Calculated properties

We ran HISS on HfRu2In (Fm-3m) and found that its N(E) within ~0.2 eV of E_F is 0.536 states/eV per atom and its average band velocity magnitude at E_F is 4.757 10⁵ m/s.
When Rb7LiO4 (P-43m) is calculated with DFT (PBEsol) (remark: doubtful: the cell and its end members may not have kept one structure), the E_mix (ref. Li2O and Rb2O, both Fm-3m) is 142.3 meV/atom.
When Ir2HfSc2 (P-3m1, trigonal) (uniaxially strained by +1.5% along [11-20]) is calculated with vdW-DF3-opt2, the volume per atom is 20 Å³/atom.
We ran SG4 on zinc titanium nitride (I-42d, tetragonal) and found that its formation energy from the elements is -0.8 eV/atom.
We ran DFT (PBEsol) on Cd2SiTe4 (I-42m, tetragonal) (with the lattice vectors of Mg2SiTe4) (remark: without LO-TO splitting) and found that its highest-frequency Γ mode without LO–TO splitting is 363 cm-1.
When TaNbRh4Al6 (I4/mmm) is calculated with DFT-LDA, the N(E) within ~0.4 eV of E_F is 0.363 states/eV per atom.
When Fr2RhF5 (P4/mmm) (-3% biaxial strain in the (001) plane) is calculated with DFT-LDA, the net magnetization is 0.0 μB/atom.
When wurtzite cadmium telluride is calculated with r2SCAN meta-GGA, the length of lattice vector a is 4.632 Å, the c is 7.597 Å, the crystal density is 5.647 g/cm³, the mean nearest-neighbor separation is 2.839 Å, the minimum first-shell coordination distance d_min of Te is 2.839 Å and the largest Te–ligand distance in the first coordination shell is 2.844 Å. When it is measured, a = 4.57, c = 7.47 Å and the density is 5.9 g/cm³ (wurtzite, 300 K).